[r²SCAN] tetragonal Y2Ge2O7: cell length a = 6.814 Å, c-axis lattice parameter = 12.41 Å, theoretical density = 5.015 g/cm^3, mean nearest-neighbour distance = 1.836 Å [lab value: a = 6.803, c = 12.374 Å (powder X-ray diffraction)]
[GGA-PBEsol] Ta2As2P (Cm): theoretical electronic band gap = 0.00 eV
[SevenNet-0+D3(BJ) (machine-learned potential)] orthorhombic SiS2, -1.5% (010) biaxial strain: total energy per atom referenced to zero strain = 1.597 meV/atom, avg. in-plane stress (+ = tension) = -0.733 GPa
[LDA (VWN)] USiS (P4/nmm): electronic density of states near the Fermi level (within about 0.2 eV) = 1.681 states/eV per atom, spin polarization near the Fermi level = 52.51 %, largest atomic spin magnetic moment = 1.307 Bohr magnetons
[GGA-PBEsol] Bi6TeO12 (R-3): minimum optical phonon frequency ω_min at the Γ point (imaginary modes negative) = 67.14 cm^-1, average electronic part of the relative permittivity = 6.540, zero-frequency electronic refractive index (directional average) = 2.557, ne − no = 0.105
[GGA-PBEsol] rock salt YS (Fm-3m): theoretical electronic band gap = 0.00 eV [lab value: band gap 0 eV (a metal, no gap)]
[WC] K2NbVS4 (P-6m2) (remark: doubtful: it includes the strain energy of another functional's geometry): formation energy per atom = -1.18 eV per atom
[PET-OMAD-S (machine-learned potential)] Cu2ZnGeTe4 (I-42m), -0.5% (110) biaxial strain: total energy per atom referenced to zero strain = 0.341 meV/atom, avg. in-plane stress (+ = tension) = -0.435 GPa
[r²SCAN] PdB (I4_1/amd) (remark: doubtful: the cell is unstable against strain in DFT): elastic modulus C44 = 4.15 GPa, Poisson's ratio νH in the Hill approximation = 0.460
[r2SCAN+D3(BJ)] C3H20N4O10 (Fmm2): cell length a = 6.975 Å, b = 15.76 Å, c-axis lattice parameter = 10.49 Å, theoretical density = 1.568 g/cm^3, mean nearest-neighbour distance = 1.091 Å, smallest first-neighbour distance of oxygen = 0.976 Å [lab value: a = 7.192, b = 15.891, c = 10.491 Å (diffraction, on the paper's own axes)]
[rSCAN] V4Se7S (P3m1), spins ferromagnetic: magnetic moment per atom = 0.36 μ_B/atom
[r2SCAN+D3(BJ)] C3BrN (P21/m), at 8 GPa: electron band mass = 0.71 mₑ
[r²SCAN] Mn6Fe3Co2Ni (Cm), +1.5% (001) biaxial strain: mean atomic volume = 10.3 A^3/atom
[CHGNet 0.3.0 (machine-learned potential)] δ-Pd2Al3: mean atomic volume = 16.3 A^3/atom
[RPA@r2SCAN] NbRu2Al (P4/mmm), P4/mmm order with 67% unlike pairs: relative energy vs. Fm-3m ordering = 69.23 meV/atom
[HSE] Sr4CuAuAs2 (P4/mmm): formation energy per atom = -0.84 eV per atom